Relaxed structures from a DFT study of interstitial Ar in YOF (R-3m)

They can include metastable forms and reference structures, such as a clean host or a free molecule. Learned potentials proposed many of the starting structures, and made any amorphous part.

A periodic cell (ArF22O22Y22), relaxed in r2SCAN with forces of up to 0.12 eV/Å left:
67
Lattice="7.5924 -6.5752 0 -7.5924 -2.1917 6.2998 -1.8981 -7.6711 -6.2998" pbc="T T T"
F 0.005 -8.627 -5.569
Y 3.793 -13.159 -4.547
Y -1.938 -9.842 -4.485
Y 1.927 -9.847 -4.486
O 3.799 -10.951 -3.985
O -1.911 -7.68 -3.979
O 1.914 -7.676 -3.987
O -0.005 -10.954 -3.834
O -0.01 -13.169 -2.251
O -5.707 -9.851 -2.307
O 1.924 -9.863 -2.253
O 5.688 -9.872 -2.316
O -3.807 -6.581 -2.284
O -0.017 -6.574 -2.317
O -1.918 -9.844 -2.247
Y 5.695 -7.666 -1.757
Y -0.04 -4.404 -1.815
Y -3.806 -10.958 -1.729
Y -0.005 -10.956 -1.67
Y 3.809 -10.965 -1.724
Y -5.7 -7.68 -1.72
Y -1.906 -7.659 -1.718
Y 1.904 -7.671 -1.732
F -1.916 -12.064 -0.679
F 1.899 -12.06 -0.698
F -5.579 -11.978 -0.733
F -7.607 -8.765 -0.71
F -3.816 -8.77 -0.673
F 0.014 -8.756 -0.686
F 3.818 -8.747 -0.687
F 1.901 -5.631 -0.739
F -1.915 -5.49 -0.727
F -0.131 -2.111 -0.73
Ar 1.893 -3.303 0.005
F -1.926 -14.269 0.687
F -3.787 -10.958 0.716
F -0.004 -10.957 0.695
F -5.713 -7.686 0.683
F -1.881 -7.669 0.672
F 1.906 -7.674 0.712
F 5.673 -7.65 0.732
F -0.148 -4.451 0.717
F 3.937 -4.465 0.719
F -3.78 -4.379 0.676
Y -1.913 -12.053 1.722
Y -7.602 -8.773 1.728
Y -3.79 -8.781 1.714
Y 0.004 -8.761 1.717
Y 3.799 -8.754 1.724
Y -5.695 -5.484 1.669
Y -1.897 -5.483 1.728
Y 1.896 -5.521 1.815
O -7.622 -6.58 2.25
O -3.784 -6.598 2.246
O -1.89 -9.862 2.278
O 1.905 -9.848 2.25
O 0.008 -6.584 2.304
O 3.777 -6.579 2.323
O -1.909 -3.275 2.319
O -5.694 -5.488 3.836
O -3.784 -8.764 3.973
O 0.016 -8.764 3.971
O -1.897 -5.497 3.985
Y -3.765 -6.606 4.485
Y -5.693 -3.254 4.486
Y -0.008 -6.593 4.573
F -1.874 -7.704 5.566

A periodic cell (ArF22O22Y22, charge -2), relaxed in r2SCAN with forces of up to 0.11 eV/Å left:
67
Lattice="7.5924 -6.5752 0 -7.5924 -2.1917 6.2998 -1.8981 -7.6711 -6.2998" pbc="T T T"
F 0.001 -8.632 -5.552
Y 3.83 -13.136 -4.564
Y -1.941 -9.855 -4.501
Y 1.913 -9.864 -4.501
O 1.995 -14.177 -4.026
O 3.801 -10.935 -3.987
O -1.898 -7.681 -3.979
O 1.91 -7.676 -3.995
O -0.004 -10.93 -3.827
O 1.935 -9.853 -2.258
O 5.688 -9.891 -2.314
O -3.797 -6.573 -2.284
O -0.017 -6.574 -2.308
O -0.017 -13.046 -2.182
O -5.585 -9.907 -2.248
O -1.914 -9.83 -2.247
Y -5.791 -7.73 -1.789
Y -0.017 -4.387 -1.802
Y -3.767 -10.993 -1.727
Y 3.8 -10.977 -1.719
Y -0.004 -10.918 -1.665
Y -1.927 -7.659 -1.708
Y 1.903 -7.665 -1.745
Y 5.655 -7.69 -1.74
F -1.928 -12.054 -0.653
F 1.913 -12.052 -0.696
F -5.543 -12.01 -0.707
F -3.804 -8.761 -0.661
F 3.803 -8.755 -0.679
F 0.018 -8.736 -0.672
F 1.892 -5.622 -0.746
F -1.911 -5.494 -0.727
F -0.161 -2.142 -0.706
F -7.614 -8.768 -0.629
Ar 1.895 -3.291 0
F 1.914 -7.678 0.626
F -1.909 -14.262 0.674
F -3.792 -10.951 0.725
F -0.019 -10.964 0.694
F -5.718 -7.706 0.667
F -1.894 -7.682 0.659
F 5.675 -7.65 0.728
F -3.771 -4.386 0.651
F -0.157 -4.434 0.702
F 3.958 -4.431 0.701
Y -1.905 -12.039 1.717
Y -7.6 -8.777 1.742
Y -3.773 -8.784 1.705
Y -5.695 -5.524 1.663
Y -1.932 -5.448 1.723
Y 0.092 -8.713 1.784
Y 3.717 -8.692 1.797
Y 1.89 -5.647 1.883
O 1.91 -9.972 2.182
O -3.784 -6.612 2.243
O -0.114 -6.535 2.244
O -1.902 -9.869 2.28
O -7.634 -6.59 2.255
O -1.906 -3.264 2.316
O -5.695 -5.515 3.826
O -3.801 -8.76 3.976
O -0.103 -8.839 4.021
O -1.895 -5.508 3.981
Y -5.692 -3.124 4.414
Y 0.074 -6.654 4.499
Y -3.758 -6.588 4.498
F -1.883 -7.698 5.567

A periodic cell (ArF22O22Y22, charge -1, atomic moments summing to 0.6 μB), relaxed in r2SCAN with forces of up to 0.13 eV/Å left:
67
Lattice="7.5924 -6.5752 0 -7.5924 -2.1917 6.2998 -1.8981 -7.6711 -6.2998" pbc="T T T"
F -0.003 -8.634 -5.55
Y 3.816 -13.147 -4.555
Y 1.919 -9.859 -4.494
Y -1.935 -9.847 -4.495
O 3.799 -10.944 -3.986
O -1.906 -7.679 -3.978
O 1.91 -7.677 -3.992
O -0.002 -10.951 -3.827
O -5.631 -9.886 -2.278
O 1.93 -9.857 -2.256
O 5.688 -9.881 -2.317
O -3.804 -6.578 -2.279
O -0.017 -6.573 -2.312
O -0.012 -13.1 -2.21
O -1.914 -9.838 -2.248
Y -5.744 -7.708 -1.754
Y -0.025 -4.392 -1.809
Y -3.783 -10.978 -1.727
Y 3.804 -10.969 -1.722
Y -0.004 -10.938 -1.668
Y -1.915 -7.659 -1.715
Y 1.903 -7.667 -1.739
Y 5.67 -7.679 -1.748
F 1.896 -5.619 -0.75
F -1.923 -12.061 -0.666
F 1.908 -12.057 -0.696
F -5.559 -11.997 -0.722
F -7.61 -8.772 -0.663
F -3.809 -8.765 -0.667
F 3.81 -8.751 -0.68
F 0.015 -8.744 -0.676
F -1.91 -5.488 -0.724
F -0.145 -2.125 -0.721
Ar 1.894 -3.291 0
F -1.916 -14.266 0.676
F -3.79 -10.955 0.72
F -0.013 -10.96 0.695
F -5.714 -7.698 0.672
F -1.888 -7.676 0.665
F 1.911 -7.673 0.66
F 5.674 -7.65 0.729
F 3.939 -4.453 0.716
F -3.775 -4.38 0.663
F -0.142 -4.447 0.719
Y -1.911 -12.048 1.718
Y -7.601 -8.775 1.735
Y -3.784 -8.783 1.711
Y -5.694 -5.505 1.666
Y -1.916 -5.465 1.725
Y 0.045 -8.735 1.752
Y 3.759 -8.723 1.76
Y 1.892 -5.591 1.854
O 1.906 -9.919 2.208
O -3.785 -6.604 2.244
O -1.896 -9.864 2.275
O -7.628 -6.585 2.253
O -0.067 -6.557 2.276
O 3.851 -6.539 2.3
O -1.907 -3.268 2.314
O -5.696 -5.493 3.825
O -3.794 -8.763 3.974
O -0.059 -8.807 3.996
O -1.893 -5.503 3.983
Y -5.694 -3.181 4.444
Y -3.764 -6.594 4.492
Y 0.032 -6.624 4.537
F -1.883 -7.697 5.567

A periodic cell (ArF22O22Y22, charge +1, atomic moments summing to 0.9 μB), relaxed in r2SCAN:
67
Lattice="7.5924 -6.5752 0 -7.5924 -2.1917 6.2998 -1.8981 -7.6711 -6.2998" pbc="T T T"
F 0 -8.609 -5.582
Y 3.792 -13.15 -4.547
Y -1.986 -9.812 -4.529
Y 1.976 -9.818 -4.525
O -0.004 -10.96 -3.96
O 3.803 -10.941 -3.991
O -1.922 -7.674 -3.986
O 1.92 -7.667 -3.987
O -0.001 -13.12 -2.285
O -1.883 -9.868 -2.289
O 1.876 -9.886 -2.287
O 5.684 -9.884 -2.311
O -5.709 -9.847 -2.305
O -3.814 -6.573 -2.286
O -0.026 -6.583 -2.316
Y 5.694 -7.676 -1.756
Y -0.083 -4.433 -1.779
Y -3.801 -10.96 -1.734
Y -0.013 -10.951 -1.655
Y 3.797 -10.963 -1.73
Y -5.69 -7.674 -1.729
Y -1.911 -7.669 -1.725
Y 1.899 -7.676 -1.736
F -1.916 -12.056 -0.678
F 1.897 -12.056 -0.665
F -5.558 -11.984 -0.716
F -3.792 -8.783 -0.694
F -0.002 -8.755 -0.68
F 3.791 -8.767 -0.707
F -7.601 -8.727 -0.722
F 1.895 -5.643 -0.719
F -1.924 -5.5 -0.727
F -0.14 -2.111 -0.71
Ar 1.894 -3.291 0.001
F -1.898 -14.25 0.703
F -0.003 -10.961 0.661
F -3.775 -10.944 0.722
F -5.697 -7.687 0.676
F -1.906 -7.659 0.692
F 1.901 -7.717 0.721
F 5.652 -7.651 0.726
F -0.146 -4.457 0.711
F 3.935 -4.465 0.705
F -3.783 -4.386 0.674
Y -1.903 -12.054 1.726
Y -7.598 -8.766 1.732
Y -3.787 -8.773 1.722
Y -0.008 -8.768 1.726
Y 3.792 -8.77 1.726
Y -5.686 -5.491 1.652
Y -1.899 -5.483 1.732
Y 1.897 -5.573 1.778
O -1.885 -9.869 2.282
O 1.895 -9.899 2.283
O -7.576 -6.556 2.283
O -3.816 -6.574 2.285
O 0.01 -6.594 2.302
O 3.776 -6.591 2.316
O -1.917 -3.274 2.315
O -3.776 -8.768 3.983
O 0.016 -8.755 3.98
O -5.694 -5.484 3.959
O -1.884 -5.498 3.983
Y -3.713 -6.631 4.526
Y -5.697 -3.199 4.52
Y 0 -6.577 4.571
F -1.859 -7.697 5.571

A periodic cell (ArF22O22Y22, charge -1, atomic moments summing to 0.6 μB), relaxed in r2SCAN with forces of up to 0.11 eV/Å left:
67
Lattice="7.5924 -6.5752 0 -7.5924 -2.1917 6.2998 -1.8981 -7.6711 -6.2998" pbc="T T T"
F 0.084 -8.711 -5.596
F 1.891 -11.978 -5.548
Y 3.812 -13.181 -4.464
Y -1.938 -9.788 -4.468
Y 1.954 -9.808 -4.454
O 3.81 -11.009 -3.958
O -0.019 -10.874 -3.963
O -1.748 -7.558 -4.024
O 1.867 -7.61 -3.914
F -3.795 -8.727 -3.203
O -0.075 -13.081 -2.271
O 0.088 -6.508 -2.256
O -5.754 -9.851 -2.18
O -1.844 -9.855 -2.195
O 1.854 -9.881 -2.188
O 5.778 -9.883 -2.187
O -3.777 -6.467 -2.159
O 3.838 -6.489 -1.998
Y -3.785 -11.066 -1.853
Y 1.793 -14.112 -1.829
Y -1.755 -7.555 -1.826
Y -0.017 -10.927 -1.655
Y 3.814 -10.869 -1.685
Y 0.057 -4.348 -1.668
Y 1.957 -7.709 -1.629
Y 5.717 -7.71 -1.642
F -7.574 -8.662 -0.652
F 1.828 -12.061 -0.633
F -5.598 -12.018 -0.638
F -1.957 -12.028 -0.645
F 0.013 -8.687 -0.638
F -1.812 -5.489 -0.643
F 1.887 -5.429 -0.598
F 0.032 -2.154 -0.584
F 3.815 -8.804 -0.513
Ar -3.803 -8.742 -0.496
F -1.85 -14.158 0.742
F -0.012 -10.907 0.729
F -1.863 -7.68 0.74
F 1.92 -7.652 0.738
F -5.671 -7.618 0.743
F 5.705 -7.641 0.672
F -3.798 -4.491 0.705
F -0.008 -4.329 0.736
F -3.771 -10.943 0.781
Y -7.513 -8.657 1.739
Y -1.918 -5.576 1.729
Y 1.828 -5.37 1.744
Y -1.933 -12.008 1.84
Y 0.065 -8.745 1.796
Y -5.657 -5.458 1.795
Y 3.859 -8.684 1.854
Y -3.759 -8.862 2.149
O 1.951 -9.839 2.335
O 0.008 -6.569 2.332
O 3.668 -6.443 2.286
O -1.914 -3.421 2.271
O -1.786 -9.805 2.391
O -3.805 -6.619 2.424
O -7.555 -6.496 2.355
O -1.884 -5.523 4.027
O 0.035 -8.743 4.091
O -5.659 -5.428 4.092
Y -0.009 -6.573 4.639
Y -3.784 -6.512 4.704
Y -5.689 -3.26 4.653
F -1.839 -7.6 5.745

A periodic cell (ArF44O44Y44), relaxed in r2SCAN:
133
Lattice="-1.8981 -1.0959 12.5995 -11.3886 2.1917 -6.2998 3.7962 -10.9587 -6.2998" pbc="T T T"
O -7.595 -8.774 -10.318
O -7.597 -4.384 -8.771
O -5.682 -7.672 -8.625
Y -7.601 -8.772 -8.052
Y -5.66 -5.504 -8.119
Y -3.797 -8.76 -8.038
F -1.914 -9.859 -6.985
F -7.597 -6.723 -7.043
F -3.787 -6.582 -7.029
F -9.619 -3.214 -7.036
Ar -7.596 -4.387 -6.301
F -7.599 -8.775 -5.574
F -0.022 -8.777 -5.633
F -3.814 -8.748 -5.616
F -5.566 -5.553 -5.567
F -1.926 -5.477 -5.613
F -7.59 -2.049 -5.556
F -9.479 1.066 -5.606
Y -5.703 -9.858 -4.564
Y -1.908 -9.861 -4.571
Y 1.885 -9.88 -4.587
Y -0.025 -6.574 -4.586
Y -7.595 -6.621 -4.481
Y -3.797 -6.579 -4.549
Y -9.53 -3.266 -4.481
Y -5.657 -3.266 -4.483
Y -7.589 0.002 -4.548
O 1.861 -7.688 -4.051
O -5.704 -7.681 -3.976
O -1.904 -7.68 -4.012
O -3.79 -4.371 -3.975
O -9.507 -1.098 -3.975
O -5.674 -1.097 -3.973
O -7.592 -4.386 -3.829
O -5.692 -9.868 -2.291
O -1.906 -9.872 -2.302
O 1.873 -9.863 -2.327
O -3.789 -6.582 -2.28
O -0.011 -6.59 -2.324
O -1.897 -3.282 -2.287
O -11.404 -0.004 -2.287
O -7.596 0.005 -2.282
O -3.788 0.001 -2.277
O -7.589 -6.616 -2.248
O -9.523 -3.267 -2.248
O -5.663 -3.273 -2.25
Y 1.856 -7.695 -1.817
Y -0.004 -4.382 -1.75
Y -9.5 -7.692 -1.715
Y -5.682 -7.69 -1.713
Y -1.895 -7.684 -1.737
Y -7.591 -4.383 -1.674
Y -3.776 -4.387 -1.714
Y -9.503 -1.076 -1.714
Y -5.687 -1.081 -1.713
Y -1.893 -1.1 -1.729
F -7.588 -8.8 -0.672
F -3.777 -8.784 -0.684
F -0.015 -8.78 -0.726
F -9.495 -5.481 -0.71
F -5.689 -5.481 -0.681
F -1.877 -5.485 -0.686
F -7.596 -2.189 -0.681
F -3.78 -2.187 -0.666
F 0.013 -2.213 -0.684
F -9.508 1.123 -0.693
F 0 -10.948 0.689
F -9.492 -7.676 0.681
F -5.671 -7.687 0.671
F -1.877 -7.677 0.689
F 1.762 -7.748 0.739
F -7.592 -4.384 0.71
F -3.783 -4.391 0.684
F -0.014 -4.381 0.728
F -9.5 -1.065 0.673
F -5.699 -1.092 0.682
F -1.887 -1.103 0.685
Y -7.585 -8.789 1.714
Y -3.788 -8.776 1.732
Y -9.497 -5.482 1.674
Y -5.675 -5.484 1.717
Y -1.896 -5.478 1.742
Y -11.405 -2.175 1.714
Y -7.587 -2.173 1.716
Y -3.794 -2.191 1.732
Y -0.005 -2.202 1.738
Y -0.01 -8.774 1.754
O -7.564 -6.598 2.247
O -9.498 -3.25 2.249
O -5.684 -9.861 2.286
O -1.905 -9.876 2.293
O 1.902 -9.879 2.328
O -3.785 -6.585 2.281
O -0.011 -6.563 2.329
O -5.689 -3.285 2.28
O -1.908 -3.287 2.297
O -11.395 0.003 2.292
O -7.601 0.011 2.278
O -3.81 -0.004 2.277
O -3.791 -8.77 4.003
O -0.011 -8.772 4.021
O -5.688 -5.493 3.973
O -1.915 -5.472 4.019
O -11.384 -2.183 3.976
O -7.6 -2.177 3.972
O -3.794 -2.182 4.007
Y -5.689 -3.283 4.547
Y -9.492 -3.244 4.482
Y -1.906 -9.867 4.568
Y -3.803 -6.579 4.558
Y -0.024 -6.572 4.583
Y -1.911 -3.281 4.569
Y -11.385 -0.007 4.564
Y -7.594 -0.002 4.559
Y -3.806 0 4.559
F -0.001 -10.966 5.618
F -1.917 -7.667 5.617
F -3.822 -4.38 5.613
F -0.028 -4.369 5.628
F -7.466 -4.307 5.558
F -9.49 -1.091 5.575
F -5.698 -1.109 5.612
F -1.898 -1.075 5.614
F -0.01 -6.575 6.981
F -5.686 -3.278 7.026
F -1.921 -3.272 6.984
F -7.597 -0.022 6.984
Y -3.805 -4.374 8.037
Y -5.689 -1.098 8.041
Y -1.9 -1.096 8.04
O -1.91 -5.476 8.58
O -3.793 -2.185 8.602
O -1.895 -1.109 10.322

A periodic cell (ArF44O44Y44, charge -2), relaxed in r2SCAN:
133
Lattice="-1.8981 -1.0959 12.5995 -11.3886 2.1917 -6.2998 3.7962 -10.9587 -6.2998" pbc="T T T"
O -7.581 -8.781 -10.324
O -7.578 -4.375 -8.774
O -5.682 -7.687 -8.617
Y -7.602 -8.771 -8.054
Y -5.654 -5.507 -8.124
Y -3.788 -8.753 -8.037
F -1.91 -9.86 -6.981
F -7.594 -6.728 -7.035
F -3.776 -6.586 -7.024
F -9.631 -3.211 -7.019
Ar -7.593 -4.385 -6.301
F -7.595 -8.777 -5.586
F -3.807 -8.752 -5.625
F -0.013 -8.779 -5.64
F -5.552 -5.554 -5.58
F -1.918 -5.475 -5.63
F -7.59 -2.042 -5.563
F -9.476 1.072 -5.608
Y -1.9 -9.874 -4.563
Y 1.898 -9.878 -4.58
Y -0.027 -6.569 -4.575
Y -5.708 -9.862 -4.55
Y -7.585 -6.63 -4.463
Y -3.779 -6.573 -4.534
Y -9.529 -3.261 -4.474
Y -5.664 -3.264 -4.475
Y -7.584 0.003 -4.544
O 1.863 -7.686 -4.067
O -5.673 -7.682 -3.987
O -1.896 -7.7 -4.025
O -3.802 -4.357 -3.983
O -9.504 -1.081 -3.981
O -5.665 -1.086 -3.979
O -7.605 -4.395 -3.825
O -5.669 -9.86 -2.274
O -1.907 -9.855 -2.293
O 1.869 -9.871 -2.32
O -3.803 -6.594 -2.263
O 0.005 -6.603 -2.315
O -1.898 -3.26 -2.274
O -11.396 0.001 -2.281
O -7.603 0.014 -2.274
O -3.806 -0.002 -2.264
O -7.603 -6.595 -2.223
O -9.52 -3.275 -2.234
O -5.659 -3.274 -2.231
Y 1.867 -7.694 -1.823
Y -0.016 -4.386 -1.765
Y -9.503 -7.696 -1.727
Y -5.693 -7.688 -1.722
Y -1.893 -7.67 -1.746
Y -7.586 -4.374 -1.672
Y -3.769 -4.39 -1.723
Y -9.501 -1.079 -1.719
Y -5.694 -1.082 -1.719
Y -1.897 -1.086 -1.736
F -7.589 -8.796 -0.658
F -3.775 -8.779 -0.672
F -0.019 -8.787 -0.721
F -9.497 -5.478 -0.701
F -5.684 -5.48 -0.667
F -1.878 -5.484 -0.668
F -7.598 -2.181 -0.667
F -3.783 -2.183 -0.657
F 0.011 -2.208 -0.673
F -9.506 1.119 -0.689
F 0.003 -10.953 0.678
F -9.485 -7.682 0.669
F -5.672 -7.685 0.667
F -1.875 -7.671 0.687
F 1.755 -7.744 0.73
F -7.584 -4.385 0.703
F -3.778 -4.387 0.683
F -0.02 -4.374 0.725
F -9.493 -1.068 0.662
F -5.694 -1.094 0.67
F -1.885 -1.101 0.682
Y -7.58 -8.784 1.721
Y -3.793 -8.771 1.734
Y -9.496 -5.489 1.672
Y -5.671 -5.488 1.722
Y -11.391 -2.177 1.722
Y -7.577 -2.168 1.728
Y -3.799 -2.187 1.741
Y -0.009 -2.206 1.739
Y -0.013 -8.783 1.759
Y -1.889 -5.473 1.75
O -7.563 -6.589 2.236
O -9.479 -3.265 2.226
O -5.686 -9.865 2.282
O -1.92 -9.868 2.284
O 1.902 -9.857 2.317
O -3.773 -6.577 2.275
O -0.006 -6.569 2.324
O -5.686 -3.3 2.271
O -1.914 -3.281 2.294
O -11.41 -0.008 2.276
O -7.602 0.025 2.263
O -3.786 0.002 2.266
O -3.781 -8.775 4.008
O -0.007 -8.756 4.032
O -5.687 -5.485 3.978
O -1.922 -5.477 4.027
O -11.406 -2.178 3.987
O -7.599 -2.196 3.984
O -3.775 -2.189 4.017
Y -5.683 -3.272 4.543
Y -9.498 -3.237 4.466
Y -7.586 -0.005 4.546
Y -3.813 -0.002 4.547
Y -1.894 -9.868 4.561
Y -3.804 -6.583 4.551
Y -0.023 -6.567 4.579
Y -1.9 -3.283 4.568
Y -11.376 0.002 4.552
F 0 -10.962 5.631
F -1.917 -7.669 5.62
F -3.82 -4.383 5.615
F -0.022 -4.369 5.634
F -7.451 -4.311 5.57
F -9.488 -1.089 5.587
F -5.696 -1.102 5.625
F -1.896 -1.078 5.619
F -0.01 -6.574 6.967
F -5.677 -3.269 7.022
F -1.918 -3.276 6.974
F -7.595 -0.018 6.981
Y -3.802 -4.385 8.047
Y -5.676 -1.095 8.054
Y -1.9 -1.09 8.056
O -1.893 -5.46 8.564
O -3.785 -2.199 8.594
O -1.891 -1.124 10.339

A periodic cell (ArF44O44Y44, charge -1, atomic moments summing to 0.7 μB), relaxed in r2SCAN:
133
Lattice="-1.8981 -1.0959 12.5995 -11.3886 2.1917 -6.2998 3.7962 -10.9587 -6.2998" pbc="T T T"
O -7.594 -8.768 -10.322
O -7.597 -4.388 -8.776
O -5.678 -7.674 -8.619
Y -7.594 -8.781 -8.055
Y -5.658 -5.5 -8.121
Y -3.793 -8.765 -8.044
F -1.906 -9.858 -6.981
F -7.595 -6.727 -7.045
F -3.775 -6.588 -7.023
F -9.631 -3.213 -7.026
Ar -7.593 -4.384 -6.302
F -7.594 -8.779 -5.582
F -3.805 -8.757 -5.622
F -0.015 -8.777 -5.637
F -5.554 -5.553 -5.574
F -1.914 -5.475 -5.618
F -7.589 -2.042 -5.553
F -9.482 1.074 -5.613
Y -5.694 -9.862 -4.558
Y -1.902 -9.861 -4.565
Y 1.886 -9.879 -4.583
Y -0.017 -6.576 -4.583
Y -7.596 -6.625 -4.471
Y -3.788 -6.585 -4.547
Y -9.527 -3.267 -4.478
Y -5.652 -3.265 -4.478
Y -7.591 0.013 -4.544
O 1.875 -7.685 -4.065
O -5.697 -7.682 -3.981
O -1.894 -7.678 -4.019
O -3.779 -4.377 -3.979
O -9.507 -1.094 -3.979
O -5.678 -1.087 -3.977
O -7.587 -4.38 -3.824
O -5.697 -9.867 -2.285
O -1.904 -9.875 -2.297
O 1.882 -9.871 -2.322
O -3.789 -6.577 -2.275
O -0.018 -6.582 -2.32
O -1.903 -3.281 -2.28
O -11.404 -0.011 -2.281
O -7.591 0 -2.276
O -3.787 0.006 -2.272
O -7.587 -6.612 -2.234
O -9.522 -3.266 -2.237
O -5.672 -3.273 -2.234
Y 1.856 -7.694 -1.822
Y -0.009 -4.374 -1.753
Y -9.5 -7.686 -1.72
Y -5.678 -7.686 -1.717
Y -1.897 -7.684 -1.743
Y -7.593 -4.383 -1.673
Y -3.78 -4.383 -1.716
Y -9.5 -1.075 -1.718
Y -5.682 -1.08 -1.716
Y -1.894 -1.098 -1.734
F -7.587 -8.793 -0.671
F -3.781 -8.779 -0.678
F -0.021 -8.783 -0.717
F -9.497 -5.482 -0.702
F -5.686 -5.482 -0.672
F -1.883 -5.484 -0.681
F -7.595 -2.185 -0.674
F -3.781 -2.183 -0.662
F 0.009 -2.202 -0.678
F -9.5 1.116 -0.685
F 0.003 -10.953 0.686
F -9.489 -7.679 0.674
F -5.671 -7.684 0.672
F -1.882 -7.674 0.685
F 1.758 -7.747 0.732
F -7.586 -4.381 0.702
F -3.784 -4.385 0.683
F -0.022 -4.372 0.723
F -9.496 -1.071 0.672
F -5.693 -1.092 0.682
F -1.89 -1.101 0.682
Y -7.583 -8.789 1.719
Y -3.785 -8.773 1.736
Y -9.49 -5.48 1.674
Y -5.673 -5.479 1.724
Y -1.903 -5.476 1.746
Y -11.405 -2.177 1.718
Y -7.583 -2.177 1.721
Y -3.79 -2.191 1.738
Y -0.004 -2.195 1.745
Y -0.013 -8.774 1.757
O -7.56 -6.598 2.238
O -9.496 -3.251 2.235
O -5.679 -9.852 2.282
O -1.902 -9.875 2.29
O 1.895 -9.885 2.321
O -3.788 -6.583 2.279
O -0.017 -6.559 2.321
O -5.684 -3.28 2.276
O -1.902 -3.285 2.295
O -11.386 0.004 2.286
O -7.592 0.005 2.275
O -3.806 -0.007 2.273
O -3.792 -8.77 4.006
O -0.011 -8.775 4.026
O -5.678 -5.495 3.98
O -1.907 -5.472 4.023
O -11.386 -2.18 3.982
O -7.589 -2.169 3.98
O -3.792 -2.18 4.011
Y -5.681 -3.281 4.544
Y -9.487 -3.238 4.471
Y -1.905 -9.864 4.563
Y -3.792 -6.579 4.555
Y -0.021 -6.575 4.577
Y -1.91 -3.282 4.565
Y -11.389 -0.002 4.56
Y -7.593 0.007 4.556
Y -3.801 0.002 4.555
F -0.002 -10.963 5.619
F -1.911 -7.671 5.618
F -3.813 -4.381 5.617
F -0.023 -4.37 5.628
F -7.454 -4.308 5.568
F -9.489 -1.086 5.584
F -5.697 -1.101 5.615
F -1.898 -1.081 5.619
F -0.009 -6.572 6.972
F -5.674 -3.272 7.018
F -1.913 -3.275 6.979
F -7.593 -0.014 6.981
Y -3.798 -4.371 8.044
Y -5.689 -1.098 8.046
Y -1.897 -1.103 8.045
O -1.906 -5.478 8.575
O -3.791 -2.18 8.597
O -1.899 -1.101 10.326

A periodic cell (ArF44O44Y44, charge +1, atomic moments summing to 0.9 μB), relaxed in r2SCAN with forces of up to 0.13 eV/Å left:
133
Lattice="-1.8981 -1.0959 12.5995 -11.3886 2.1917 -6.2998 3.7962 -10.9587 -6.2998" pbc="T T T"
O -7.596 -8.763 -10.313
O -7.593 -4.385 -8.651
O -5.671 -7.68 -8.617
Y -5.603 -5.535 -8.078
Y -7.597 -8.789 -8.049
Y -3.782 -8.774 -8.035
F -1.897 -9.863 -6.984
F -7.595 -6.736 -7.022
F -3.762 -6.595 -7.018
F -9.629 -3.205 -7.015
Ar -7.593 -4.383 -6.301
F -7.591 -8.801 -5.586
F -3.805 -8.76 -5.614
F 0.008 -8.76 -5.614
F -5.554 -5.559 -5.586
F -1.903 -5.479 -5.608
F -7.588 -2.032 -5.575
F -9.488 1.096 -5.606
Y -5.691 -9.875 -4.564
Y -1.9 -9.864 -4.572
Y 1.89 -9.874 -4.583
Y -3.782 -6.588 -4.553
Y -0.012 -6.572 -4.581
Y -7.593 -6.68 -4.521
Y -9.581 -3.232 -4.52
Y -5.601 -3.233 -4.521
Y -7.588 0.022 -4.55
O -5.705 -7.691 -3.983
O -1.892 -7.678 -4.012
O 1.909 -7.664 -4.015
O -3.778 -4.367 -3.983
O -9.514 -1.087 -3.981
O -5.666 -1.088 -3.98
O -7.591 -4.383 -3.949
O -5.693 -9.856 -2.292
O -1.907 -9.865 -2.303
O 1.871 -9.87 -2.319
O -7.595 -6.557 -2.283
O -3.801 -6.575 -2.288
O -0.018 -6.591 -2.315
O -9.476 -3.295 -2.284
O -5.706 -3.295 -2.285
O -1.905 -3.28 -2.288
O -11.393 -0.012 -2.289
O -7.589 -0.004 -2.286
O -3.789 0.004 -2.279
Y 1.805 -7.726 -1.778
Y -9.5 -7.683 -1.725
Y -5.689 -7.676 -1.718
Y -1.91 -7.677 -1.734
Y -7.587 -4.378 -1.653
Y -3.784 -4.387 -1.718
Y -0.015 -4.371 -1.747
Y -9.493 -1.085 -1.717
Y -5.686 -1.085 -1.716
Y -1.896 -1.095 -1.727
F -7.592 -8.76 -0.69
F -3.798 -8.763 -0.682
F -0.034 -8.787 -0.717
F -9.49 -5.476 -0.676
F -5.694 -5.477 -0.678
F -1.894 -5.48 -0.69
F -7.593 -2.192 -0.677
F -3.804 -2.199 -0.685
F 0.009 -2.199 -0.686
F -9.493 1.096 -0.692
F 0.002 -10.953 0.691
F -9.491 -7.67 0.678
F -5.702 -7.665 0.689
F -1.889 -7.671 0.69
F 1.755 -7.748 0.72
F -7.592 -4.386 0.678
F -3.798 -4.388 0.688
F -0.034 -4.365 0.719
F -9.491 -1.103 0.692
F -5.7 -1.1 0.685
F -1.899 -1.096 0.684
Y -7.59 -8.778 1.718
Y -3.793 -8.768 1.733
Y -0.021 -8.775 1.75
Y -9.496 -5.485 1.653
Y -5.68 -5.482 1.725
Y -1.913 -5.474 1.737
Y -11.394 -2.186 1.72
Y -7.582 -2.18 1.726
Y -3.797 -2.19 1.729
Y -0.014 -2.185 1.736
O -5.69 -9.851 2.29
O -1.905 -9.867 2.3
O 1.903 -9.886 2.316
O -7.606 -6.567 2.285
O -3.794 -6.578 2.286
O -0.019 -6.554 2.319
O -9.487 -3.306 2.284
O -5.697 -3.293 2.285
O -1.91 -3.283 2.298
O -11.39 -0.006 2.293
O -7.592 0.001 2.283
O -3.803 -0.004 2.279
O -3.785 -8.772 4.003
O 0.003 -8.762 4.016
O -5.675 -5.5 3.983
O -1.901 -5.477 4.015
O -11.378 -2.171 3.984
O -7.597 -2.168 3.985
O -3.789 -2.188 4.001
Y -9.49 -3.183 4.522
Y -1.897 -9.865 4.571
Y -3.781 -6.581 4.564
Y -0.014 -6.572 4.576
Y -5.674 -3.279 4.551
Y -1.901 -3.286 4.567
Y -11.392 0.012 4.565
Y -7.59 0.014 4.564
Y -3.81 -0.012 4.56
F 0.005 -10.955 5.615
F -1.896 -7.668 5.613
F -3.805 -4.384 5.611
F 0.008 -4.388 5.611
F -7.452 -4.306 5.579
F -9.492 -1.062 5.588
F -5.697 -1.102 5.609
F -1.898 -1.088 5.611
F 0 -6.576 6.978
F -5.662 -3.269 7.017
F -1.896 -3.29 6.982
F -7.593 -0.006 6.989
Y -3.784 -4.378 8.035
Y -5.68 -1.084 8.04
Y -1.901 -1.11 8.036
O -1.893 -5.479 8.588
O -3.788 -2.19 8.603
O -1.898 -1.097 10.318
